SCAN+rVV10 predicts that neutral Pd_Zr in ZrPtPd2 (P4/mmm, #123) (32-atom cell) (remark: doubtful: the average over energy may be far from the value at the Fermi level itself, and can even change the other way) has a N(E) within ~0.4 eV of EF of 0.436 states/eV per atom. r²SCAN-L gives MnFeAu8Zn6 (I4/mmm) a N(E) within ~0.4 eV of EF of 0.358 states/eV per atom, a near-EF spin polarization of -25.24 % and a largest on-site spin moment of 4.052 μB. r2SCAN predicts that neutral V_La (next to 2 Al, 6 Ga and 4 La) in La3Ga3Al (P-1, #2) (28-atom cell) has a N(E) within ~0.4 eV of EF of 0.608 states/eV per atom. mBEEF predicts that Mg2Pd (I4/mcm) (remark: doubtful: it includes the strain energy of another functional's geometry) has an E_form of -0.64 eV per atom. HSE06+D3(BJ) predicts that a sheet of HfSbSe4 (C2/m) (2 layers) has a N(E) within ~0.2 eV of EF of 0.284 states/eV per atom. HSE06 predicts that keatite (SiO2) has a computed widest band gap in the vicinity of the Fermi level of 7.556 eV and a computed energy of the lowest unoccupied state relative to the highest occupied state of 7.556 eV. As measured, SiO2 (phase not stated) has a band gap of 9.0 eV (300 K). r2SCAN predicts that Zr substituting for Hf in Hf2PdSi2 (P4/mbm) (1 in 12) has a lattice constant a of 6.406 Å, a lattice parameter c of 4.002 Å, an average nearest-neighbor distance at the 15-coordinate dopant site of 3.042 Å and a relative change in volume per atom of 0.296 %. r2SCAN predicts that Mn3Co (P63/mmc, #194) has a N(E) within ~0.2 eV of EF of 1.105 states/eV per atom. HSE06 gives monoclinic CsSnCl3(001) surface (7.7 Å film) a computed smallest direct gap of 3.698 eV. Experimentally, CsSnCl3 (P21/c) has an optical gap of 3.33 eV (at room temperature, by UV-visible absorption spectroscopy, on a powder). HSE06 predicts that Hf3ZrN3(11-20) surface (R3m, #160) (6.4 Å film) has a N(E) within ~0.2 eV of EF of 0.436 states/eV per atom. LDA predicts that Cr2Nb2C3Si (P3m1) has a N(E) within ~0.4 eV of EF of 0.764 states/eV per atom, a near-EF spin polarization of 26.11 % and a largest on-site spin moment of 1.528 μB. LDA gives CuInTe2(100) surface (Pmn21, #31) (4.4 Å film) (remark: doubtful: it includes the strain energy of another functional's geometry) a surface energy γ of 0.36 J m⁻². vdW-DF-cx predicts that ullmannite-type IrSbSe(001) surface (9.3 Å film) has an ionization energy of 4.89 eV. SCAN+rVV10 predicts that Te_Br in CsTlBr2 (R-3m, #166) (1 in 14) has a net magnetic moment of the simulation cell (spin only) of 0.993 μB and a largest on-site spin moment of 0.398 μB. PBEsol predicts that wolframite-type ScTaO4 has a median photon energy of the optical transitions of 7.295 eV. PET-OMAD-S (machine-learned potential) predicts that RuN2(001) surface (Pnnm, #58) (4.0 Å film) has a surface energy γ of 1.92 J m⁻². r2SCAN predicts that Ni3RhAg2Cu6 (I4mm, #107) has an E_form of 0.12 eV per atom. EAM (force field) predicts that Pt12Co2Ni (I4/m, #87) has a volume per atom of 14.1 A^3/atom. r2SCAN predicts that CsScMnBr6(11-20) surface (P312, #149) (6.8 Å film) has an electron affinity (EA) of 3.63 eV. HSE06 predicts that neutral O_i in Mg3Hf2TaN6 (C2/m, #12) (36-atom cell) has a N(E) within ~0.4 eV of EF of 0.069 states/eV per atom. rev-vdW-DF2 gives a free-standing 2D crystal of PbZnSe2 (P63mc, #186) (2 layers) (remark: doubtful: the k-mesh, or the interpolation on it, may be too coarse) a vacuum work function of 2.92 eV. r2SCAN predicts that Mn3Au4 (I4/mmm) (remark: not the ground state) has a volume per atom of 16.9 A^3/atom. GFN1-xTB (tight binding) predicts that AlGa3NPAs2 (Cm) has an arithmetic mean of the Voigt and Reuss shear moduli of 35.94 GPa, a VRH Young's modulus of 91.78 GPa, a formation energy referenced to the I-42m phases of Ga4NPAs2 and Al4NPAs2 of -34.42 meV atom⁻¹, a VRH Poisson's ratio of 0.277, a Vickers hardness (empirical model) of 5.427 GPa and a polycrystalline longitudinal sound velocity of 5.082 km/s. PBEsol+D3(BJ) predicts that KCl3(001) surface (P-1, #2) (22.8 Å film) has an electron affinity (EA) of 4.63 eV.